Computed values

Pt₂Ni₃Cu [#10], (001) surface, slab thickness = 18.7 Å by PBEsol (remark: doubtful: it includes the strain energy of another functional's geometry) => surface energy 2.1 J/m2
hcp Zr, (11-20) surface, slab thickness = 11.1 Å by r2SCAN (remark: doubtful: it includes the strain energy of another functional's geometry) => surface energy 1.7 J/m2; vs measured: Zr (α (hcp), P63/mmc): mean surface energy 1.9 J/m²
CdZn₃O₄ [#6] by WC => calculated widest gap near the Fermi level 0.364 eV, calculated gap between filled and empty levels 0.364 eV; vs measured: CdZn3O4 (alloy, P63mc): band gap 2.46 eV (film, near-band-edge luminescence)
HgSbSeS₂, 2D sheet by PBEsol => electron affinity 4.8 eV